| formula | space group | case | functional | remark | result | measured |
|---|---|---|---|---|---|---|
| ScInAlN3 | Cc | - | PET-MAD-S 1.6+D3(BJ) (machine-learned potential) | - | volume 13.1 Å³ per atom | - |
| TlBi2 | P6/mmm | - | GGA-PBE | - | lattice constant a 5.697 Å; lattice constant c 3.482 Å; density 10.56 g/cm³; mean distance to the nearest neighbour 3.353 Å | a = 5.68, c = 3.37 Å (hexagonal AlB2-type, powder XRD) |
| MnP-type nickel germanide | - | +1.6% biaxial strain parallel to (001) | GGA-PBE | - | lattice constant a 5.493 Å; lattice constant b 3.532 Å; lattice constant c 5.728 Å; density 7.848 g/cm³; mean distance to the nearest neighbour 2.363 Å; shortest distance from Ni to its first shell of neighbours 2.363 Å | NiGe (Pnma): a = 5.4, b = 3.45, c = 5.85 Å (powder, X-ray diffraction, on the paper's own axes) |
| LiPdGaH6 | P-31c | - | r²SCAN | - | volume 8.4 Å³ per atom | - |
| CuPt-ordered GaAlAs2 | - | - | GGA-PBEsol | - | calculated band gap 0.60 eV | - |
| cubic Na3Sb | Fm-3m | - | PET-OMAD-S (machine-learned potential) | - | shear modulus (Hill average) 10.86 GPa; Young's modulus (Hill average) 27.89 GPa; elastic constant C11 25.06 GPa; elastic constant C12 19.78 GPa; elastic constant C44 24.94 GPa | - |
| GaAlNP | P3m1 | - | GGA-PBEsol | without LO-TO splitting | top optical phonon 664 cm⁻¹ | - |
| WMo | Cmmm | -3% biaxial strain parallel to (001) | LDA | - | density of states within about 0.2 eV of the Fermi level 0.549 states/eV per atom; mean Fermi velocity 8.035 10⁵ m/s | - |
| yttrium oxyselenide (Y2O2Se) | P-3m1 | +1% [0001] uniaxial strain | GGA-PBEsol | - | volume 16.9 Å³ per atom | - |
| GeSi2 | Cm | +0.75% [001] uniaxial strain | Tersoff (force field) | - | energy relative to the unstrained cell 0.478 meV/atom; uniaxial stress, positive in tension 0.981 GPa | - |
| NbWV2O8 | P2/m | [100] axis strained by +2%, remaining dimensions unchanged | revPBE | - | density of states within about 0.4 eV of the Fermi level 0.474 states/eV per atom; spin polarisation near the Fermi level 74.83 %; largest spin moment on one atom 1.694 μB | - |
| RbMn3F10 | Pmma | - | r²SCAN | - | net moment 0.86 μB per atom | - |
| RbV3NbO9 | Pmn21 | - | r²SCAN | - | largest spin moment on one atom 1.090 μB | - |
| zirconium disulfide (ZrS2) | Pca21 | - | GFN1-xTB (tight binding) | - | volume 20.4 Å³ per atom | - |
| zinc metasilicate (ZnSiO3) | Imm2 | initially of Imm2 symmetry | RPBE | doubtful: it includes the strain energy of another functional's geometry | energy of formation -1.83 eV per atom | ZnSiO3 (phase not stated): formation enthalpy -1260 kJ/mol, or -2.612 eV/atom (298 K) |
| PbSi2 | I-4m2 | - | GGA-PBE | - | volume 26.8 Å³ per atom | - |
| Bi4PO4Cl | C2/m | -2% biaxial strain parallel to (001) | HSE06@PBE | - | calculated band gap 0.88 eV | - |
| Ga2AlBN4 | P-6m2 | - | rev-vdW-DF2 | - | mean electron mass 0.32 electron masses | - |
| MgZnNI | R3m | at 16 GPa | GGA-PBE | doubtful: the gap is so narrow that the bands may be crossed or inverted | calculated smallest direct gap 0.181 eV | - |
| FeCrO4 | - | sheet, -1.5% uniaxial strain in its plane, at right angles to a shortest lattice vector | PET-OMat-S (machine-learned potential) | - | energy relative to the unstrained cell 1.410 meV/atom; uniaxial stress, positive in tension -1.181 N/m | - |
| Ba2MnNiO6 | P4/mmm | - | GGA-PBEsol | - | net moment 0.40 μB per atom | - |
| Hf3ZrTi2N6 | P-1 | +1.6% biaxial strain in the (001) plane | r²SCAN | - | volume 11.3 Å³ per atom | - |
| ZrTiGe2 | R-3m | +0.8% [0001] uniaxial strain | rev-vdW-DF2 | - | calculated band gap 0.00 eV | - |
| CaCu5 | P6/mmm | - | GGA-PBE | - | elastic constant C33 175.5 GPa; elastic constant C44 44.99 GPa; Poisson's ratio (Hill average) 0.305; longitudinal speed of sound in a polycrystal 4.755 km/s; transverse speed of sound in a polycrystal 2.517 km/s; elastic Debye temperature 337.2 K | - |
| Fe5Co3 | Im-3m | +0.8% biaxial strain parallel to (001) | SevenNet-l3i5 (machine-learned potential) | - | energy relative to the unstrained cell 0.198 meV/atom; mean in-plane stress, positive in tension 0.409 GPa | - |
| ε-NbN | P63/mmc | started as P63/mmc (form 1) | GGA-PBEsol | - | density of states within about 0.2 eV of the Fermi level 0.679 states/eV per atom | - |
| RbKO | P4/nmm | - | PBEsol+D3(BJ) | doubtful: it includes the strain energy of another functional's geometry | energy of formation -1.06 eV per atom | - |
| GaTiTaO6 | P42nm | at 7.5 gigapascals | MACE-MPA-0 (machine-learned potential) | - | volume 10.6 Å³ per atom | - |
| AsNbO4 | Pmn21 | - | MACE-MPA-0+D3(BJ) (machine-learned potential) | - | volume 15.1 Å³ per atom | - |
| cubic germanium selenide | - | at 1 gigapascals | GGA-PBEsol | - | volume 21.1 Å³ per atom | GeSe (Pnma) at ambient pressure: volume 22.57 Å³/atom (diffraction) |
| Ga4PAs2Sb | Pm | - | GGA-PBEsol | without LO-TO splitting | top optical phonon 339 cm⁻¹ | - |
| orthorhombic SrCuO2 | - | - | GGA-PBE | - | lattice constant a 3.658 Å; lattice constant b 16.24 Å; lattice constant c 3.988 Å; density 5.135 g/cm³; mean distance to the nearest neighbour 2.055 Å | a = 3.57, b = 16.32, c = 3.91 Å (300 K, on the paper's own axes), density 5.32 g/cm³ (single crystal, X-ray density) |